Simulation summary

Measurements on BiSCl (Pnma) find a volume of 25.79 Å³/atom (diffraction).
Q: What does PBE+D3(BJ) give for demicheleite-(Cl) (bismuth sulfochloride)?
A: The cell volume per atom is 25.3 Å³/atom.

In the lab, unstrained Sn (α, Fd-3m) shows a band gap of 0.0 eV (300 K).
Q: What does LDA give for α-tin (No. 227) (ε_biax = +0.75% in the (001) plane)?
A: The calculated E_g is 0.00 eV.

Q: What does GGA-PBE give for Fe3CoB4 (Pm) (-2% uniaxial strain along [001])?
A: The total magnetic moment per atom is 0.41 Bohr magnetons per atom.

Measurements on SnO2 (P42/mnm) find a static permittivity of 9 (ceramic).
Task: estimate the LDA result for alpha-PbO2-type SnO2 (Pbcn).
Answer: static relative permittivity 12.4

Q: What does PET-MAD-S 1.6 (machine-learned potential) give for SnGe2O6 (No. 15) (ε_biax = -0.5% in the (001) plane)?
A: The lowest optical-branch frequency at the BZ center (negative for an imaginary mode) is 90.13 cm⁻¹.

Q: What does SevenNet-0 (machine-learned potential) give for AlBNSb (No. 8) (uniaxial strain ∥ [010]: -0.75%)?
A: The cell volume per atom is 16.3 Å³/atom.

Q: What does rev-vdW-DF2 give for MgSnO2 (No. 99) (remark: doubtful)?
A: The m_e* is 0.54 m₀.

Q: What does AM05 give for Mo2TiNbN4 (No. 47)?
A: The cell volume per atom is 9.9 Å³/atom.

Task: estimate the GGA-PBE result for Hf2ZrGeO8 (No. 25).
Answer: enthalpy of formation -2.82 eV per atom

Task: estimate the PET-OMAD-S (machine-learned potential) result for Ga3AlO6 (R3).
Answer: cell volume per atom 9.4 Å³/atom

Q: What does MACE-MPA-0 (machine-learned potential) give for ZrSiGe2S8 (No. 71)?
A: The cell volume per atom is 20.7 Å³/atom.

Q: What does CHGNet 0.3.0 (machine-learned potential) give for ZrTiN2 (No. 166) (ε_biax = -1% in the (0001) plane)?
A: The cell volume per atom is 10.8 Å³/atom.

Task: estimate the PBE+D3(BJ) result for ZrTiSn2S8 (P2/m).
Answer: cell volume per atom 21.4 Å³/atom

Q: What does GGA-PBEsol give for Nb3Mo3CoAg (No. 146)?
A: The total magnetic moment per atom is 0.17 Bohr magnetons per atom.

Task: estimate the PET-OMat-S (machine-learned potential) result for MgAlB2C2 (No. 25).
Answer: cell volume per atom 10.7 Å³/atom

Task: estimate the PBE+D3(BJ) result for Ni2STe (R3m) (-1.2% biaxial strain in the (0001) plane).
Answer: ε_⊥ (normal to the (0001) plane) 1.643 %